When ordered MoS₁.₅Se₀.₅ (No. 11) ((001) biaxial strain, ε = -2.4%) is calculated with DFT (LDA), the average volume per atom is 17.0 Å³/atom. We ran MACE-MPA-0 (machine-learned potential) on GeSi₆ (No. 160) and found that its average volume per atom is 20.8 Å³/atom. We ran PET-OMAD-S+D3(BJ) (machine-learned potential) on Ti₂InRbO₆ (No. 121) (P = 4 GPa) and found that its average volume per atom is 11.0 Å³/atom. When ordered ZnS₀.₅Te₀.₅ (No. 160) (uniaxial [0001] strain of +2.25%) is calculated with MACE-MPA-0 (machine-learned potential), the average volume per atom is 25.0 Å³/atom. We ran DFT-PBEsol on ordered In₀.₅Al₀.₅As₀.₅Sb₀.₅ (No. 6) and found that its average volume per atom is 28.4 Å³/atom. When ZrPbN₂ (No. 156) (P = 1.5 GPa) is calculated with r2SCAN+rVV10, the average volume per atom is 19.1 Å³/atom. Experiment gives Li6NBr3 (Fm-3m) at ambient pressure a volume of 17.59 Å³/atom (diffraction). When Li₆NBr₃ (No. 225) (P = 4 GPa) is calculated with rSCAN, the average volume per atom is 16.0 Å³/atom. We ran MACE-MPA-0+D3(BJ) (machine-learned potential) on PbGePAs (No. 160) and found that its average volume per atom is 28.9 Å³/atom.